Computed values

- Hf4C3 (space group Fmmm): PET-OMat-S (machine-learned potential) cell volume per atom 14.2 Å³/atom
- (11-20) ordered NaCl0.5Br0.5 surface (space group R-3m), 10.4 Å thin film: DFT (PBE) mean nearest-neighbour distance 2.812 Å, z_max − z_min of the slab's atomic positions 8.553 Å, closest atom–atom distance 2.750 Å
- 1T-TiTe2 (space group P-3m1), sheet, 2 layers: optB86b-vdW vacuum work function 5.06 eV [experiment: TiTe2 (1T-CdI2 type, P-3m1): work function = 5.5 eV ((001) face, very-low-energy electron diffraction)]
- CsBC7 (space group Amm2), neutral point defect Vac_B, cell size N_atoms = 36: DFT (PBEsol) total magnetic moment per cell 1 Bohr magnetons, largest atomic spin magnetic moment 0.203 Bohr magnetons
- (10-10) ordered Zr0.5Hf0.5C surface (space group R-3m), 3.8 Å thin film: r2SCAN meta-GGA mean nearest-neighbour distance 2.162 Å, z_max − z_min of the slab's atomic positions 2.324 Å, closest atom–atom distance 2.138 Å
- Ti2GaC MAX phase (space group P6_3/mmc), neutral point defect Vac_Ga, relative to the pure elements, supercell of 32 atoms: vdW-DF-cx (remark: doubtful: it includes the strain energy of another functional's geometry) E_form 3.01 eV
- TiSiC2 (space group R3m), (11-20) surface, 9.5 Å film: DFT (PBE) calculated Eg 0.78 eV
- (010) Al3InP2Sb2 surface (space group Cm), 8.4 Å thin film: DFT (PBE) γ_surf 0.55 J m⁻²